First-principles data

LAK gives AlB2-type MnB2 (space group P6/mmm) (remark: in its own antiferromagnetic order) a net moment of 0.0 μB per atom. Measurements on it find a saturation moment per atom of 0.19 μB (per Mn atom, corrected for Mn3B4 impurity). r²SCAN+D4 gives rock-salt EuS (space group Fm-3m) an isotropic shear modulus of 42.1 GPa, an isotropic Young's modulus of 101 GPa, an isotropic Poisson's ratio of 0.198, an elastic constant C11 of 147 GPa, an elastic constant C12 of 10.1 GPa and an elastic constant C13 of 10.1 GPa. When it is measured, the C11 is 130 GPa (ultrasonic velocity) and the C12 is 11 GPa (cubic, 77 K). r²SCANh gives Cl1 O1 Ti1 (space group Pmmn) a calculated least direct gap of 1.67 eV. Experiment gives Cl1 O1 Ti1 (Pmmn) a band gap of 2.0 eV (orthorhombic FeOCl type, optical spectroscopy). r²SCAN+rVV10 predicts that monoclinic NdPO4 has a static permittivity of 10. When NdPO4 (P21/c) is measured, the static permittivity is 10.3 (ceramic, microwave frequency). rev-vdW-DF2 predicts that TbIG (Tb3Fe5O12) has a lattice constant a of 12.358 Å. In experiments on Tb3Fe5O12 (Ia-3d), a = 12.436 Å (garnet, 298 K). OFR2 gives γ′-Ni3Al (space group Pm-3m) an isotropic shear modulus of 99.4 GPa, an isotropic Young's modulus of 258 GPa, an isotropic Poisson's ratio of 0.296, an elastic constant C11 of 283 GPa, an elastic constant C12 of 174 GPa and an elastic constant C13 of 174 GPa. In experiments on Ni3Al (Pm-3m), the shear modulus is 77 GPa (γ', polycrystalline average), the Young's modulus is 201 GPa (γ', polycrystalline average), the Poisson's ratio is 0.305 (polycrystal, 298 K), the C11 is 223 GPa (L1_2, single crystal, 298 K) and the C12 is 148.6 GPa (cubic, single crystal). r²SCAN-L gives hcp Zn a volume of 15 Å³ per atom. Experimentally, Zn (P63/mmc) has a volume of 15.21 Å³/atom (diffraction). r²SCAN+D4 predicts that cubic CoSe2 (space group Pa-3) has an energy of formation of -0.4 eV per atom. Experimentally, it has a formation enthalpy of -105.5 kJ/mol (298.15 K, selected mean of calorimetric and electrochemical cell values). optB88-vdW gives cadmoindite (CdIn2S4) a calculated band gap of 1.0 eV. Measurements on it find a band gap of 2.21 eV (300 K, indirect, reflectivity). rev-vdW-DF2 predicts that Cr2GeC MAX phase (space group P6_3/mmc) has a volume of 11 Å³ per atom. MACE-MPA-0 (a learned potential that was trained on PBE), at its own relaxed structure and not DFT's gives calomel (HgCl) an energy of formation of -0.5 eV per atom. In experiments on HgCl (I4/mmm), the formation enthalpy is -265.4 kJ/mol for Hg2Cl2 (298 K). rVV10 gives Cr1 O6 Sc3 (space group R-3) an energy of formation of -3.4 eV per atom. QSGW gives Cd1 Na2 S4 Sn1 (space group C2) (r2SCAN+rVV10 optimized structure) a calculated least direct gap of 4.26 eV. BLYP gives normal spinel MgAl2O4 (remark: without LO-TO splitting) a top optical phonon of 729 cm⁻¹. Measurements on it find a highest zone-centre phonon of 768 cm⁻¹ (cubic spinel, single crystal, confocal Raman). SCAN predicts that orthorhombic Ag8SnSe6 (remark: it relaxed far from the starting structure) has an energy of formation of -0.2 eV per atom. Experimentally, Ag8SnSe6 (Pmn21) has a formation enthalpy of -320.4 kJ/mol (298 K, EMF). AM05 predicts that Cs2ZnGe3S8 (space group P21/c) has a lattice constant a of 7.297 Å, a lattice constant b of 16.983 Å, a lattice constant c of 15.713 Å and a cell angle β of 119.64 degrees.